Computed values

Calculations on Pt3Zn3Sn2 intermetallic (No. 6) with DFT-PBE yield a formation energy of -0.35 eV per atom.

With DFT-PBE, we obtain for calcium indium zirconium oxide (CaIn2ZrO6) (No. 155) a directionally averaged hole effective mass (harmonic mean) of 1.593 mₑ.

With PW91, we obtain for LuFe2O4 (C2/m) (+1% biaxial strain in the (001) plane) a highest spin moment of any atom of 3.642 Bohr magnetons.

With PET-MAD-S 1.6 (machine-learned potential), we obtain for ordered In0.5Al0.5As0.5Sb0.5 (No. 160) (in the InGaAsSb lattice) a B_0 of 54 GPa.

Calculations on indium sulfide (InS) (No. 216) with DFT (LDA) (remark: doubtful: it includes the strain energy of another functional's geometry) yield an energy relative to the P63/mmc phase of 320.4 meV/atom.

Calculations on defect chalcopyrite Ga2HgSe4 (uniaxial ε_[001] = +1.5%, ε_⊥ = 0) with DFT-PBEsol (remark: doubtful) yield a static relative permittivity of 13.5.

With DFT-PBEsol, we obtain for ruthenium platinum nickel silicide (RuPtNi6Si8) (No. 6) a mean Ru-site bond distance (CN = 10) of 2.547 Å.

With PET-MAD-S 1.6+D3(BJ) (machine-learned potential), we obtain for In2GaPAs2 (No. 119) a V/N of 25.2 A^3/atom.

Calculations on palladium germanide (Pd2Ge) (No. 194) (at 15 GPa) with LDA+SOC yield a D(E) averaged from about 0.2 eV below to about 0.2 eV above E_F of 0.450 states/eV per atom.

With DFT-PBEsol, we obtain for Nb2CN (No. 59) (+1% uniaxial strain parallel to [001]) a V/N of 10.8 A^3/atom.

Calculations on ordered Mg0.25Zn0.75O (No. 8) (sheared by +5.4% between the [010] and [100] axes) with DFT-r2SCAN yield a strain energy of 4.594 meV/atom and a shearing stress of 2.321 GPa.

With MACE-MPA-0 (machine-learned potential), we obtain for MgSiTa2O8 (P2) a lowest zone-centre optic mode frequency (negative when imaginary) of 113.1 cm^-1.

With WC, we obtain for Ni3CoSiGe3 (No. 6) (sheared by +6.75% between the [100] and [010] axes) a D(E) averaged from about 0.2 eV below to about 0.2 eV above E_F of 0.301 states/eV per atom.

Calculations on ordered Na0.5Li0.5BF4 (No. 38) (+1% isotropic strain within the (010) plane) with PET-MAD-S 1.6 (machine-learned potential) yield a V/N of 11.1 A^3/atom.

Calculations on graphite (C) (No. 194) with vdW-DF (remark: doubtful) yield a lowest zone-centre optic mode frequency (negative when imaginary) of -53.33 cm^-1.

With HSEsol, we obtain for alpha-NaOH (Cmcm) (-1.5% uniaxial strain along [100], other dimensions held) a calculated direct band gap of 4.466 eV.

Calculations on CdI2-type PtSe2 (-3% isotropic strain within the (0001) plane) with PBE+D3(BJ) yield an a of 3.659 Å, a unit-cell edge length c of 5.046 Å, a D_calc of 10.02 g/cm3, an average nearest-neighbour interatomic distance of 2.504 Å, a shortest Se nearest-neighbour distance of 2.504 Å and a distance from selenium to the furthest atom in its first coordination sphere of 2.504 Å. Measurements on unstrained PtSe2 (CdI2 type, P-3m1) find a = 3.732, c = 5.072 Å. Measurements on unstrained PtSe2 (P-3m1) find a density of 9.53 g/cm³.

Calculations on GeBi2Se2Te2 (No. 44) with DFT-r2SCAN yield a V/N of 31.8 A^3/atom.

With DFT-PBEsol, we obtain for a sheet of FeSe (remark: doubtful) an a of 3.624 Å, an average nearest-neighbour interatomic distance of 2.285 Å, a thickness excluding van der Waals radii of 2.785 Å, a shortest Fe nearest-neighbour distance of 2.285 Å and a distance from iron to the furthest atom in its first coordination sphere of 2.563 Å.

With BLYP, we obtain for ordered Hf0.5Zr0.5S2 (No. 119) (at 5 GPa) (remark: doubtful: the gap is so narrow that the bands may be crossed or inverted) a calculated direct band gap of 0.210 eV.

With PET-MAD-S 1.6 (machine-learned potential), we obtain for TaSiC2 (No. 25) (remark: doubtful: it includes the strain energy of another functional's geometry) a formation energy of 0.44 eV per atom.

With DFT-PBE, we obtain for gallium aluminum arsenide (Ga2AlAs3) (No. 8) an a of 21.09 Å, a cell length b of 4.063 Å, a unit-cell edge length c of 7.032 Å, a D_calc of 4.573 g/cm3 and an average nearest-neighbour interatomic distance of 2.484 Å.

With r²SCAN+rVV10, we obtain for VMo3Se8 (Imm2) a D(E) averaged from about 0.4 eV below to about 0.4 eV above E_F of 0.329 states/eV per atom.

Calculations on TeSe (No. 154) (-0.8% isotropic strain within the (0001) plane) with PET-OMat-S+D3(BJ) (machine-learned potential) yield a strain energy of 0.329 meV/atom and an average in-plane stress (σ_xx + σ_yy)/2 (tensile > 0) of -0.237 GPa.

With DFT-PBE, we obtain for lead gallium niobium oxide (Pb2GaNbO6) (No. 123) (biaxially strained by +1% in the (100) plane, cell otherwise fixed) a calculated bandgap energy of 1.19 eV.

Calculations on Sn2CSi5 (No. 111) with DFT (LDA) (remark: doubtful: it includes the strain energy of another functional's geometry) yield a formation energy of 0.37 eV per atom.

Calculations on gold nickel antimonide (Au2Ni3Sb2) (No. 8) with MACE-MPA-0 (machine-learned potential) (remark: without LO-TO splitting) yield a highest optical phonon frequency at Γ of 196 cm^-1.

Calculations on Fe2Ni intermetallic (No. 164) (+1% isotropic strain within the (0001) plane) with DFT-PBE yield a strain component in the direction normal to (0001) of -0.573 %.

Calculations on NaSbTe2 (No. 123) with PET-OMat-S (machine-learned potential) yield a formation energy of -0.36 eV per atom.

With DFT-PBE, we obtain for yttrium gallium aluminum oxide (YGaAl2O6) (No. 155) (ordered R3 structure with 25% unlike-atom pairs) a V/N of 10.6 A^3/atom.

Calculations on HfTi3C3N (R3m) with GFN1-xTB (tight binding) yield a G_VRH of 126.4 GPa, a Hill Young's modulus E_H of 320.7 GPa, a single-crystal elastic constant C11 of 408.8 GPa, a single-crystal elastic constant C12 of 148.1 GPa, a single-crystal elastic constant C13 of 141.9 GPa and a single-crystal elastic constant C33 of 396.0 GPa.

Calculations on sodium zinc bromide (Na2ZnBr4) (No. 62) (-0.75% isotropic strain within the (001) plane) with DFT-r2SCAN yield an a of 14.37 Å, a cell length b of 8.390 Å, a unit-cell edge length c of 6.775 Å, a D_calc of 3.504 g/cm3, an average nearest-neighbour interatomic distance of 2.557 Å and a shortest Na nearest-neighbour distance of 2.909 Å. Measurements on Na2ZnBr4 (Pnma) find a = 14.463, b = 8.53, c = 6.766 Å (diffraction, on the paper's own axes).